Crystal  Space group  Functional  Remark  Highest zone-center phonon [cm-1]  measured
monoclinic RhCuZn4  C2/m, No. 12  DFT-PBEsol  without LO-TO splitting  224  -
rhombohedral Ta2TiCo9  R3m, No. 160  MACE-MPA-0 (machine-learned potential)  without LO-TO splitting  264  -
tetragonal Pd4NiCuGa2  P4/mmm, No. 123  PET-OMat-S (machine-learned potential)  without LO-TO splitting  223  -
tetragonal FeC4N6  P42/mnm, No. 136  PET-OMat-S+D3(BJ) (machine-learned potential)  without LO-TO splitting  2370  -
tetragonal Pb3CdSe4  P4/mmm, No. 123  MACE-MPA-0 (machine-learned potential)  without LO-TO splitting  166  -
tetragonal bismuth antimonate  I41/amd, No. 141  PET-MAD-S 1.6 (machine-learned potential)  without LO-TO splitting  779  BiSbO4 (C2/c): highest zone-centre phonon = 783 cm⁻¹ (powder, Raman)
tetragonal PtPd3Ni4  I4/mmm, No. 139  DFT-PBEsol  without LO-TO splitting  256  -
rhombohedral cadmium zirconate  R-3, No. 148  MACE-MPA-0 (machine-learned potential)  without LO-TO splitting  595  -